Within PBE+D3, MnWO4 (space group P2/c) (remark: D3 may have made this false; without LO-TO splitting) is found to have a top zone-centre optical mode of 787 cm-1. When it is measured, the highest zone-centre phonon is 885 cm⁻¹ (wolframite, highest Raman-active mode (Ag); infrared modes not listed, Raman spectroscopy). B1 BaSe was studied in DFT-r2SCAN (remark: without LO-TO splitting), where its top zone-centre optical mode equals 107 cm-1. In the lab, it shows a highest zone-centre phonon of 100 cm⁻¹ (infrared reflection TO mode). monoclinic LiO<sub>8</sub>V<sub>3</sub> (space group #11) was studied in r²SCAN0 (remark: without LO-TO splitting), where its top zone-centre optical mode equals 1139 cm-1. Within rVV10, rock-salt CoO (space group Fm-3m) (remark: without LO-TO splitting) is found to have a top zone-centre optical mode of 363 cm-1. Experiment gives CoO (Fm-3m) a highest zone-centre phonon of 363.1 cm⁻¹ (distorted rocksalt, antiferromagnetic, single crystal, 8 K, infrared reflectivity). orthorhombic LiNiO<sub>4</sub>P (space group #62) was studied in BLYP (remark: without LO-TO splitting), where its top zone-centre optical mode equals 1052 cm-1. Within r²SCANh, rock-salt NiO (remark: without LO-TO splitting) is found to have a top zone-centre optical mode of 395 cm-1. When NiO (Fm-3m) is measured, the highest zone-centre phonon is 399 cm⁻¹ (at room temperature, by infrared reflectivity, on a single crystal). rock-salt ClRb was studied in LAK (remark: without LO-TO splitting), where its top zone-centre optical mode equals 132 cm-1. When ClRb (Fm-3m) is measured, the highest zone-centre phonon is 118 cm⁻¹ (film, far-infrared transmission). Within rev-vdW-DF2, trigonal F<sub>6</sub>Rb<sub>2</sub>Zr (space group #164) (remark: without LO-TO splitting) is found to have a top zone-centre optical mode of 564 cm-1. orthorhombic Ag<sub>2</sub>O<sub>4</sub>W (space group #34) was studied in vdW-DF-cx (remark: without LO-TO splitting), where its top zone-centre optical mode equals 855 cm-1. Measurements on Ag2O4W (Fd-3m) find a highest zone-centre phonon of 912 cm⁻¹ (powder, micro-Raman). rhombohedral Bi<sub>2</sub>MnTe<sub>4</sub> (space group #166) was studied in DFT (LDA) (remark: without LO-TO splitting), where its top zone-centre optical mode equals 150 cm-1. thiospinel Cr<sub>2</sub>S<sub>4</sub>Zn was studied in optB86b-vdW (remark: without LO-TO splitting), where its top zone-centre optical mode equals 382 cm-1. tetragonal Cl<sub>4</sub>OW (space group #79) was studied in PBEsol, harmonic, on the crystal relaxed again in that (remark: relaxed again to a volume 9% larger than its ground state's; without LO-TO splitting), where its top zone-centre optical mode equals 780 cm-1.